DFT results

* Ni4GeSn in P-6m2, external pressure of 5 GPa: r2SCAN change in volume -2.611 %
* CuPt-ordered In2PAs, external pressure of 1 GPa: PET-OMat-S (machine-learned potential) volume 27.5 Å³ per atom
* B-phase VO2, biaxial ε_∥ = -1%, (100) plane: PBE lattice constant a 12.10 Å, lattice constant b 3.676 Å, lattice constant c 6.369 Å, density 4.056 g/cm³, mean distance to the nearest neighbour 1.807 Å, shortest distance from O to its first shell of neighbours 1.694 Å; vs expt.: VO2 (C2/m): a = 12.093, b = 3.702, c = 6.433 Å (on the paper's own axes); unstrained VO2 (VO2(B), C2/m): density = 4.05 g/cm³
* ZrCl4 in P2/c: optB88-vdW calculated band gap 3.41 eV
* In4GaSb3N2 in Imm2: PBEsol volume 23.9 Å³ per atom
* Zr2S3Se in R3m: optB88-vdW (remark: doubtful) density of states within about 0.2 eV of the Fermi level 0.196 states/eV per atom
* MgSb2O6 in P42/mnm: PBE formation energy -1.77 eV per atom; vs expt.: formation enthalpy = -1733 kJ/mol, or -1.996 eV per atom (at 298 K, from the Gibbs energy and entropy)
* Ba2VCrO5 in Cc: PBE+U magnetic moment 0.00 μB per atom